Simulation summary

When Ba2MnMoO6 (Fm-3m) is measured, the ordered moment is 3.87 μB (for Mn, in a non-collinear model, at 1.5 K, by neutron diffraction, on a powder). HSEsol gives double perovskite Ba2MnMoO6 [Fm-3m] a largest spin moment on one atom of 4.530 μB.
r2SCAN meta-GGA predicts that RbKMoCl4Br2 [C2] (+2.4% uniaxial strain along [001], other dimensions held) has a largest spin moment on one atom of 1.504 μB, an energy relative to the unstrained cell of 1.137 meV/atom and a uniaxial stress, positive in tension of 0.501 GPa.
HSE06 hybrid DFT predicts that chromous bromide (CrBr2) [C2/m] has a largest spin moment on one atom of 3.722 μB.
Experimentally, NiLa2O4 (phase not stated) has an ordered moment of 1.68 μB (for Ni, neutron diffraction). MN15-L predicts that HTT NiLa2O4 has a largest spin moment on one atom of 1.556 μB.
B3LYP predicts that PrSCl [P4/nmm] (sheared by +1.2% between the [110] and [001] axes) has a largest spin moment on one atom of 1.912 μB.
B1WC gives PbFeC2O6 [R-3m] a largest spin moment on one atom of 3.664 μB.
optB88-vdW predicts that CuSr2P2O8 [C2/m] (remark: doubtful: a missing or small moment may come from starting with too little spin, or none) has a largest spin moment on one atom of 0.000 μB.
HSE06 hybrid DFT predicts that MoV2CrO6 [R3] (remark: doubtful) has a largest spin moment on one atom of 2.661 μB.
DFT (PBEsol) gives Bi2CuFeO6 [R3] (remark: not the ground state) a largest spin moment on one atom of 2.132 μB.
HISS gives ZnCdMnNbO6 [P1] (spins alternating (010) planes) a largest spin moment on one atom of 3.467 μB and an energy relative to the ferromagnetic start of -0.73 meV per Mn atom.
HLE17 predicts that BiFe2NaO6 [R3] (FM spin arrangement) has a largest spin moment on one atom of 3.673 μB.
r2SCAN meta-GGA gives GaCoB2O6 [R-3] (ferromagnetic (0001) sheets with alternating magnetization) a largest spin moment on one atom of 1.882 μB.